According to DFT (r2SCAN), MnO<sub>2</sub> in Pnnm has a magnetization M of 0.0 μB per atom.

At the WC level, GeP in R-3m shows a N(E) within ~0.2 eV of E<sub>F</sub> of 0.062 states/eV per atom.

At the DFT (r2SCAN) level, MnCoAl4O8 in F-43m (remark: not the ground state) shows an average volume per atom of 10 Å³/atom.

According to DFT (r2SCAN), Li2CaPbCl6 in R3 (+3% uniaxial strain along [0001], other dimensions held) has an electron effective mass m* of 1.16 m0.

At the DFT (r2SCAN) level, BaPbSn<sub>2</sub>O<sub>6</sub> in Amm2 (+0.5% biaxial strain in the (001) plane) (remark: doubtful) shows a hole effective mass (harmonic mean over directions) of 1.344 m0.

According to v2-sregTM, C<sub>18</sub>H<sub>12</sub>N<sub>4</sub> in P-1 has a calculated bandgap of 1.6 eV.

At the DFT (PBEsol) level, MnTiVO4 in Cm (+1.6% biaxial strain in the (010) plane) shows a magnetization M of 0.4 μB per atom.

According to DFT (r2SCAN), Cu<sub>2</sub>CdGeSe<sub>2</sub>Te<sub>2</sub> in Fmm2 has a cell length a of 8.449 Å, a lattice constant b of 8.494 Å, a lattice constant c of 11.52 Å, a calculated density of 5.828 g cm⁻³, a mean nearest-neighbour distance of 2.500 Å and a smallest first-neighbour distance of tellurium of 2.555 Å.

According to DFT (PBEsol), AgInSe<sub>2</sub> in P4/mmm has a calculated bandgap of 0.0 eV. As measured, AgInSe2 (I-42d) has a band gap of 1.2 eV (powder, optical band gap).

At the DFT (PBEsol) level, NpCl<sub>3</sub> in P6<sub>3</sub>/m (+1.5% uniaxial strain along [0001]) shows a maximum spin magnetic moment on a single atom of 3.933 Bohr magnetons, a strain energy of 0.674 meV/atom and a tension-positive uniaxial stress of 0.634 GPa.

According to MS0, BaAu<sub>2</sub>SiSe<sub>4</sub> in I222 has a formation energy of -0.8 eV per atom.

At the HSE06+D3 level, C<sub>2</sub>HgN<sub>2</sub>Se<sub>2</sub> in C2/m (at 2 GPa) shows a cell length a of 11.01 Å, a lattice constant b of 3.955 Å, a lattice constant c of 6.446 Å, a calculated density of 4.869 g cm⁻³, a mean nearest-neighbour distance of 1.538 Å and a smallest first-neighbour distance of carbon of 1.164 Å.